According to r2SCAN+rVV10, Br7 Sc3 Se1 (space group No. 156) has a calculated bandgap of 2.65 eV.
According to evGW0, Ca2PbCl6 (space group P-6) has a calculated bandgap of 5.85 eV.
At the HSE06 hybrid DFT level, Sr2SiS4 (space group Fd-3m) shows a calculated bandgap of 1.40 eV. In experiments on Sr2SiS4 (monoclinic P21/m), the band gap is 4.35 eV (powder, diffuse reflectance).
According to HSE06 hybrid DFT, thallium metaniobate (TlNbO3) (space group No. 109) has a calculated bandgap of 1.37 eV.
According to HSE06 hybrid DFT, S1 Si1 Te1 (space group No. 148) has a calculated bandgap of 2.82 eV.
According to r2SCAN meta-GGA, Li3 Lu1 O3 (space group No. 221) has a calculated bandgap of 1.66 eV.
According to r2SCAN meta-GGA, Ruddlesden-Popper distrontium titanate (space group No. 139) has a calculated bandgap of 2.42 eV. Measurements on it find a band gap of 3.52 eV (powder, 295 K, diffuse reflectance).
At the HSE06 hybrid DFT level, As1 Cu2 Li1 Se4 (space group No. 82) shows a calculated bandgap of 0.59 eV.
According to DFT (PBE), Ba5 Bi3 Br1 (space group No. 193) has a calculated bandgap of 0.00 eV.
At the HSE06 hybrid DFT level, β-bismuth iron oxide shows a calculated bandgap of 2.92 eV.
At the r2SCANh level, Hf1 Li2 Mg1 O4 (space group No. 119) shows a calculated bandgap of 5.07 eV.
According to r2SCAN+U, Br4 K2 V1 (space group No. 65) has a calculated bandgap of 2.99 eV.
At the r2SCAN meta-GGA level, Bi1 F2 O1 Tl1 (space group No. 11) shows a calculated bandgap of 3.63 eV.
According to r2SCAN meta-GGA, N1 Ti9 (space group No. 162) has a calculated bandgap of 0.00 eV.
According to HSE06 hybrid DFT, zinc pyrosulfate (ZnS2O7) (space group No. 5) has a calculated bandgap of 6.76 eV.
According to HSE06 hybrid DFT, As1 Cd1 Rb1 (space group No. 129) has a calculated bandgap of 0.82 eV.
According to DFT (PBE), KPt2Se3 (space group R-3m) has a calculated bandgap of 0.93 eV.
At the HSE06 hybrid DFT level, actinium oxide iodide (AcOI) (space group No. 129) shows a calculated bandgap of 4.81 eV.
According to HSE06 hybrid DFT, K2SrCdSb2 (space group Pmc21) has a calculated bandgap of 0.86 eV.
According to HSE06 hybrid DFT, Cr7 Fe3 O16 (space group No. 1) has a calculated bandgap of 1.25 eV.
At the r2SCAN meta-GGA level, MoNiSi (space group Pnma) shows a calculated bandgap of 0.00 eV.
At the r2SCAN meta-GGA level, Be2 Co3 Ti1 (space group No. 164) shows a calculated bandgap of 0.00 eV.
According to DFT (PBE), Cr1 Cs1 F3 (space group No. 140) has a calculated bandgap of 1.68 eV.
According to r2SCAN meta-GGA, α-ditin pyrophosphate has a calculated bandgap of 3.81 eV.
According to r2SCAN+rVV10, Cd1 O6 Sb2 (space group No. 162) has a calculated bandgap of 2.43 eV. As measured, it has a band gap of 3.48 eV (powder, diffuse reflectance).
According to r2SCAN meta-GGA, sodium cerate (Na2CeO3) (space group No. 12) has a calculated bandgap of 2.63 eV.
At the DFT (PBE) level, B7 C1 Ce2 (space group No. 100) shows a calculated bandgap of 0.00 eV.
According to HSE06 hybrid DFT, Br6 I1 O1 V1 (space group No. 2) has a calculated bandgap of 2.08 eV.
At the r2SCAN+rVV10 level, Br3 N1 W1 (space group No. 26) shows a calculated bandgap of 1.36 eV.
At the PBE0 level, CaBeF4 (space group I41/amd) shows a calculated bandgap of 11.05 eV.
According to DFT (PBE), lanthanum(III) fluoride (LaF3) (space group No. 62) has a calculated bandgap of 6.23 eV. Experiment gives LaF3 (P-3c1) a band gap of 11.2 eV (at an unstated temperature).
At the r2SCAN meta-GGA level, F2 Fe4 O7 Rb4 (space group No. 150) shows a calculated bandgap of 2.66 eV.